[EAM (force field)] PtCo2Ni (P4/mmm): elastic modulus C44 = 91.07 GPa, Poisson's ratio from the Hill-averaged bulk and shear moduli = 0.366, longitudinal sound speed in the polycrystalline material = 4.571 km/s, shear sound speed (polycrystalline) = 2.102 km/s, Debye temperature derived from elastic moduli = 310.4 K
[MACE-MPA-0 (machine-learned potential)] monoclinic K2O6IBr (#8): bulk modulus K = 17 GPa
[GFN1-xTB (tight binding)] rhombohedral ordered Sn0.2Si0.8C (#160), +2% biaxial strain in the (10-10) plane (remark: doubtful): electron effective mass m* = 0.48 m₀
[r2SCAN] indium phosphide: computed energy band gap = 1.0 eV; vs experiment: band gap 1.34 eV (cubic, 293 K)
[r2SCAN] bcc indium: volume = 27 Å^3/atom; vs experiment: In (I4/mmm): volume 26.14 Å³/atom (diffraction)
[PBE] Ba2SrTi3O9 (Cm), -1% biaxial strain in the (001) plane (remark: doubtful): harmonic mean of the directional hole effective masses = 1.445 m₀
[optB88-vdW] trigonal Zn2NiO3 (zinc nickel oxide) (#164): net magnetic moment μ = 0.0 μ_B/atom
[r2SCAN] hexagonal Y2OTe2 (#187), -2% uniaxial strain along [0001]: computed energy band gap = 1.0 eV
[LDA] HfZrSn2O8 (Cmm2) (remark: doubtful: it includes the strain energy of another functional's geometry): enthalpy of formation = -2.9 eV/atom
[r2SCAN] rhombohedral K4CdP2 (potassium cadmium phosphide) (#166), -1.6% uniaxial strain along [11-20]: lattice constant a = 5.684 Å, cell length c = 27.15 Å, D_calc = 2.193 g/cc, average distance from each atom to its closest neighbor = 2.907 Å, shortest K nearest-neighbour distance = 3.239 Å, distance from potassium to the furthest atom in its first coordination sphere = 3.960 Å; vs experiment: unstrained K4CdP2 (R-3m): a = 5.681 Å (single crystal, single-crystal X-ray diffraction)
[PBEsol] rhombohedral Mg4Zn3O7 (magnesium zinc oxide) (#160), -0.5% biaxial strain in the (0001) plane: energy difference ΔE with respect to the unstrained lattice = 0.631 meV atom⁻¹, direction-averaged in-plane stress σip (positive for tension) = -1.844 GPa
[GW (G0W0@PBEsol)] Mg3Sb2 (P-3m1): computed energy band gap = 0.6 eV; vs experiment: band gap 0.82 eV (α, 298 K)
[PET-OMAD-S (machine-learned potential)] TiGe (F-43m) (remark: without LO-TO splitting): ω_max(Γ) = 258 cm-1
[PBE+D3(BJ)] B2NAs (Pmm2), on the lattice of B2NP: average distance from each atom to its closest neighbor = 1.542 Å, average distance from the As site to its 3 nearest neighbors = 1.845 Å
[r2SCAN] orthorhombic MoZrSiGe (#47), at 12 GPa: D(E) averaged from about 0.2 eV below to about 0.2 eV above EF = 0.483 states/eV per atom, Fermi velocity averaged over the Fermi surface = 6.104 10⁵ m/s
[WC+SOC] SnSSe, ultrathin sheet: ionization energy = 6.2 eV